Calculated properties

zinc-blende ZnO, pressurized to 2 GPa by LDA → V/N 11.2 Å3/atom [measured: ZnO (P63mc) at ambient pressure: volume 11.90 Å³/atom (293 K, diffraction)]
AlB2-type LuB2 by PET-OMAD-S (machine-learned potential) → V/N 10.9 Å3/atom [measured: volume 11.26 Å³/atom (diffraction)]
cubic Zr4C3N [Pm-3m] by LDA → V/N 12.3 Å3/atom
tetragonal B2NAs [P-4m2], pressurized to 6 GPa by PET-OMat-S (machine-learned potential) → V/N 9.4 Å3/atom
NaPCO [R3m] by SCAN → V/N 19.7 Å3/atom
δ-AuSn [P63/mmc] by r2SCAN → V/N 23.0 Å3/atom [measured: volume 22.35 Å³/atom (diffraction)]
wurtzite CdS, pressurized to 6 GPa by PET-OMAD-S (machine-learned potential) → V/N 22.8 Å3/atom [measured: CdS (P63mc) at ambient pressure: volume 25.12 Å³/atom (diffraction)]
LiBaF3 [Pm-3m], +1% uniaxial strain along [001] by PBEsol → V/N 12.4 Å3/atom